{"compound": "Y3Sc2Ga2N7", "space_group": "I4/mmm, #139", "method": "PBEsol", "formation energy [eV/atom]": -1.28}
{"compound": "InGeO3", "space_group": "P-31m, #162", "method": "rVV10", "calculated smallest direct gap [eV]": 1.252}
{"compound": "MgZn2Al2O6", "space_group": "R3m, #160", "method": "SevenNet-l3i5 (machine-learned potential)", "bulk modulus [GPa]": 161}
{"compound": "WSi5C6", "space_group": "P3m1", "method": "r²SCAN", "density [g/cm³]": 5.095, "mean distance to the nearest neighbour [Å]": 1.897, "lattice constant a [Å]": 3.088, "lattice constant c [Å]": 15.64, "mean distance from the W site to its 4 nearest neighbours [Å]": 2.043}
{"compound": "CsK2RbAu2P2", "space_group": "Pm, #6", "system": "+1% biaxial strain in the (001) plane", "method": "r²SCAN", "energy relative to the unstrained cell [meV/atom]": 0.397, "mean in-plane stress, positive in tension [GPa]": 0.199}
{"compound": "Ga2Al2As3Sb", "space_group": "C2, #5", "system": "-3% biaxial strain in the (001) plane", "method": "r2SCAN+rVV10", "energy relative to the unstrained cell [meV/atom]": 18.82, "mean in-plane stress, positive in tension [GPa]": -4.287}
{"compound": "TiZrGe2Si2", "space_group": "F222", "method": "PBEsol", "resistivity at 300 K [μΩ cm]": 14.6}
{"compound": "TiRu6Rh", "space_group": "Fm-3m", "method": "PET-OMat-S (machine-learned potential)", "shear modulus (Hill average) [GPa]": 124.8, "Young's modulus (Hill average) [GPa]": 322.2, "elastic constant C11 [GPa]": 359.4, "elastic constant C12 [GPa]": 204.3, "elastic constant C44 [GPa]": 171.8, "Poisson's ratio (Hill average)": 0.290}
{"compound": "ScHfAl", "space_group": "P4/nmm, #129", "method": "PET-OMat-S (machine-learned potential)", "elastic constant C11 [GPa]": 72.15, "elastic constant C12 [GPa]": 82.15, "elastic constant C13 [GPa]": 47.96, "elastic constant C33 [GPa]": 137.8, "elastic constant C44 [GPa]": 9.73}
{"compound": "Pb3Sn2SeTe4", "space_group": "I4mm, #107", "method": "PET-OMat-S (machine-learned potential)", "volume [Å³/atom]": 33.6}
{"compound": "Mg4BiAsN6", "space_group": "Cm", "method": "PBEsol", "lowest optical phonon at the zone centre (negative if imaginary) [cm⁻¹]": 128.9}
{"compound": "BaSiF6", "space_group": "R-3m, #166", "system": "+2% uniaxial strain along [0001]", "method": "PET-MAD-S 1.6 (machine-learned potential)", "lowest optical phonon at the zone centre (negative if imaginary) [cm⁻¹]": -44.84}
{"compound": "Ag2HfBr6", "space_group": "P-31m, #162", "method": "r2SCAN+D3(BJ)", "highest zone-centre vibration of the computed cell [cm⁻¹]": 193.8}
{"compound": "AlZrTa", "space_group": "Cmme, #67", "method": "HSE06", "calculated band gap [eV]": 0.00}
{"compound": "MgSiN2", "space_group": "P3m1", "method": "HSEsol", "calculated band gap [eV]": 2.92, "measured": "MgSiN2 (Pna21): band gap = 5.6 eV (X-ray emission and absorption)"}
{"compound": "rhombohedral LaGaO3", "space_group": "R-3c, #167", "system": "+1.2% biaxial strain in the (0001) plane", "method": "PBEsol", "static dielectric constant": 35.3, "measured": "unstrained LaGaO3 (Pnma): static permittivity = 26 (low-frequency dielectric measurement)"}
{"compound": "BeCd2Zn5Se8", "space_group": "R3m", "method": "MACE-MPA-0 (machine-learned potential)", "bulk modulus [GPa]": 54}
{"compound": "B1 CdO", "method": "optB88-vdW", "volume [Å³/atom]": 13.5, "measured": "volume = 12.94 Å³/atom (diffraction)"}
{"compound": "HfZrNb2V4Ge4", "space_group": "I4mm, #107", "method": "r²SCAN", "lowest optical phonon at the zone centre (negative if imaginary) [cm⁻¹]": 92.19}
{"compound": "Al6As5Sb", "space_group": "P3m1, #156", "system": "+3% biaxial strain in the (0001) plane", "method": "r²SCAN", "volume [Å³/atom]": 25.0}
{"compound": "NaAg3Br3I", "space_group": "P4/mmm, #123", "method": "PBEsol", "remark": "doubtful: the cell and its end members may not have kept one structure", "energy of mixing from Na4Br3I and Ag4Br3I in the Pm-3m structure [meV/atom]": 14.73}
{"compound": "MgHgSn2As3P", "space_group": "P1", "system": "+2.25% biaxial strain in the (001) plane", "method": "r²SCAN", "remark": "without LO-TO splitting", "highest zone-center phonon [cm-1]": 330}
{"compound": "Rb2Li2CaZnSe4", "space_group": "C222, #21", "method": "PBEsol", "hole mass (harmonic mean over directions) [m_e]": 0.921, "shear modulus (Hill average) [GPa]": 10.10, "Young's modulus (Hill average) [GPa]": 26.11, "Poisson's ratio (Hill average)": 0.292, "longitudinal speed of sound in a polycrystal [km/s]": 3.025}
{"compound": "K2TeBr4I2", "space_group": "I4/m, #87", "method": "r²SCAN", "volume [Å³/atom]": 37.4}
{"compound": "AuAg2Sn", "space_group": "I-4m2, #119", "method": "PET-OMat-S (machine-learned potential)", "formation energy [eV/atom]": -0.06}
{"compound": "GeBiTe2Se", "space_group": "C2, #5", "method": "rVV10", "bulk modulus [GPa]": 26}
{"compound": "Cu2GeSSe2", "space_group": "Imm2, #44", "method": "PET-MAD-S 1.6 (machine-learned potential)", "bulk modulus [GPa]": 69}
{"compound": "Li2TlAsBr6", "space_group": "R-3, #148", "system": "on the lattice of Li2TlSbBr6", "method": "HSE06", "mean distance to the nearest neighbour [Å]": 2.764, "mean distance from the As site to its 6 nearest neighbours [Å]": 2.666}
{"compound": "K2RbSc3Te6", "space_group": "Cm, #8", "method": "PBEsol", "remark": "doubtful", "electron effective mass [m_e]": 0.65}
{"compound": "SnHgSe2", "space_group": "P63mc, #186", "method": "rVV10", "formation energy [eV/atom]": -0.20}
{"compound": "BaCo2O6", "space_group": "P-31m", "method": "LDA", "remark": "doubtful", "volume [Å³/atom]": 12.2}
{"compound": "Ag2TeBr6", "space_group": "R-3, #148", "method": "LDA", "lowest optical phonon at the zone centre (negative if imaginary) [cm⁻¹]": 25.95}